DFT results

formula	space group	method	remark	result	experimental value
half-Heusler ZrCoSb	F-43m	hybrid DFT (HSE06)	-	calculated minimum direct band gap 2.53 eV	-
Mg1 O6 P2	C2/c	hybrid DFT (HSE06)	-	calculated minimum direct band gap 7.88 eV	-
Fe1 O6 Ta1 Ti1	C2/m	r²SCAN+U	-	calculated minimum direct band gap 1.83 eV	-
Ba3 O4	Cmcm	hybrid DFT (HSE06)	-	calculated minimum direct band gap 3.16 eV; calculated E_gap with SO coupling 3.10 eV	-
Li1 Se4 Tm1 Zr1	P4122	DFT (r2SCAN)	4f levels left out	calculated minimum direct band gap 1.40 eV	-
monoclinic Ga2S3	Cc	hybrid DFT (HSE06)	-	calculated minimum direct band gap 3.06 eV; D_calc 3.53 g/cc; energy above the convex hull of competing phases -24 meV/atom	band gap = 3.2 eV, density = 3.6 g/cm³
Sn2Ta2O7	I-42d	hybrid DFT (HSE06)	-	calculated minimum direct band gap 2.34 eV; calculated E_gap with SO coupling 2.16 eV; D_calc 7.86 g/cc; energy above the convex hull of competing phases 132 meV/atom	Sn2Ta2O7 (sukulaite, Fd-3m): density = 8.33 g/cm³ (synthetic)
M-type LuTaO4	-	hybrid DFT (HSE06)	-	calculated minimum direct band gap 5.90 eV; calculated E_gap with SO coupling 5.74 eV	-
As4 Ca11 Se5	P-1	hybrid DFT (HSE06)	-	calculated minimum direct band gap 0.99 eV; calculated E_gap with SO coupling 0.98 eV	-
Sc5AsS6	P-1	hybrid DFT (HSE06)	-	calculated minimum direct band gap 1.32 eV; calculated E_gap with SO coupling 1.15 eV	-
O7 Os1 Y3	Cmcm	hybrid DFT (HSE06)	-	calculated minimum direct band gap 2.43 eV	-
Ca2 O3	P2/c	hybrid DFT (HSE06)	-	calculated minimum direct band gap 4.84 eV	-
Bi1 Cs3 Se3	P213	hybrid DFT (HSE06)	-	calculated minimum direct band gap 2.84 eV; calculated E_gap with SO coupling 2.54 eV	-
B2 Ca1 O6 Pb1	R-3	hybrid DFT (HSE06)	-	calculated minimum direct band gap 4.18 eV	-
Ba2 Na6 Sr1 Te6	R-3	r²SCAN+rVV10	-	calculated minimum direct band gap 3.00 eV	-
Cl4 Cs2 Na1 Rh1	P4/mmm	HSEsol	-	calculated minimum direct band gap 2.27 eV; D_calc 3.66 g/cc	-
O6 Sr3 W1	P21/c	r²SCANh	-	calculated minimum direct band gap 4.55 eV; calculated E_gap with SO coupling 4.31 eV; D_calc 6.15 g/cc; energy above the convex hull of competing phases 6 meV/atom	-
SrCu2SiO4	I-42m	hybrid DFT (HSE06)	-	calculated minimum direct band gap 2.57 eV; calculated E_gap with SO coupling 1.95 eV	-
H4 Hg1 Rb2	Cmcm	r²SCANh	-	calculated minimum direct band gap 4.17 eV; calculated E_gap with SO coupling 4.13 eV; D_calc 4.13 g/cc	-
Cu2BeSiTe4	I-4	hybrid DFT (HSE06)	-	calculated minimum direct band gap 1.78 eV; calculated E_gap with SO coupling 1.27 eV; D_calc 5.57 g/cc; energy above the convex hull of competing phases -13 meV/atom	-
Ca1 Lu2 Te6 Zr1	C2/m	r²SCAN+rVV10	-	calculated minimum direct band gap 1.35 eV	-
Ag1 Cu1 Se1	Cmcm	hybrid DFT (HSE06)	-	calculated minimum direct band gap 0.68 eV; calculated E_gap with SO coupling 0.68 eV	-
MgW2O6	P42/mnm	r²SCAN+rVV10	-	calculated minimum direct band gap 1.46 eV	-
In3As5O12	I-43m	hybrid DFT (HSE06)	-	calculated minimum direct band gap 3.71 eV; calculated E_gap with SO coupling 3.71 eV	-
Be1 O9 Si4	C2	HSEsol	-	calculated minimum direct band gap 7.40 eV; D_calc 2.68 g/cc; energy above the convex hull of competing phases 23 meV/atom	-
As1 B1 Ca3 O3	P63/mmc	hybrid DFT (HSE06)	-	calculated minimum direct band gap 3.06 eV	-
Ag1 In1 O8 W2	P2/c	hybrid DFT (HSE06)	-	calculated minimum direct band gap 3.94 eV; D_calc 7.78 g/cc	Ag1 In1 O8 W2 (P2/c): band gap = 3.12 eV (nanostructure, UV-vis diffuse reflectance)
Cu1 O5 V2	Pnma	hybrid DFT (HSE06)	-	calculated minimum direct band gap 1.60 eV	-
Bi2 O7 Pt2	Fd-3m	hybrid DFT (HSE06)	-	calculated minimum direct band gap 2.24 eV	-
La2 O12 W3	C2/c	hybrid DFT (HSE06)	-	calculated minimum direct band gap 5.47 eV; calculated E_gap with SO coupling 5.36 eV; D_calc 6.50 g/cc; energy above the convex hull of competing phases -19 meV/atom	density = 6570 kg/m³
La3 O6 Sc1	R-3	hybrid DFT (HSE06)	-	calculated minimum direct band gap 5.63 eV; calculated E_gap with SO coupling 5.62 eV; D_calc 5.64 g/cc; energy above the convex hull of competing phases 32 meV/atom	-
Na2TlInS4	P2/m	hybrid DFT (HSE06)	-	calculated minimum direct band gap 1.64 eV; calculated E_gap with SO coupling 1.53 eV	-